DFT results

## LuFe2 [Fd-3m]
RPBE results
D(E) averaged from about 0.2 eV below to about 0.2 eV above E_F: 0.868 states/eV per atom
spin polarization ratio near the Fermi energy: 17.21 %
largest local spin magnetic moment μ_spin: 1.724 Bohr magnetons
experiment: ordered moment = 1.7 μB (for Fe, by neutron diffraction)

## tetragonal HfTiVN3 [I4mm]
GGA-PBEsol results
D(E) averaged from about 0.2 eV below to about 0.2 eV above E_F: 0.512 states/eV per atom